Calculated properties

| formula | symmetry | system | theory | remark | result | measured |
|---|---|---|---|---|---|---|
| CFTS | I-42m, No. 121 | - | DFT-r2SCAN | not the ground state | lattice constant a 5.446 Å; c 10.62 Å | a = 5.46, c = 10.725 Å (stannite, 300 K) |
| IrIn$_3$ | P4$_2$/mnm, No. 136 | - | DFT-r2SCAN | - | lattice constant a 7.039 Å; c 7.255 Å | a = 6.993, c = 7.191 Å (single crystal, single-crystal XRD) |
| Ag$_5$In$_2$Sn | Pmmm, No. 47 | - | DFT-r2SCAN | - | lattice constant a 4.219 Å; length of lattice vector b 4.295 Å; c 8.684 Å | - |
| La$_2$Rh$_2$In | P4/mbm, No. 127 | point defect Ce$_{La}$, 1 in 12 | DFT-r2SCAN | - | lattice constant a 7.708 Å; c 3.919 Å; mean distance between the dopant and its 6 nearest neighbours 2.854 Å; volume change per atom -0.547 % | - |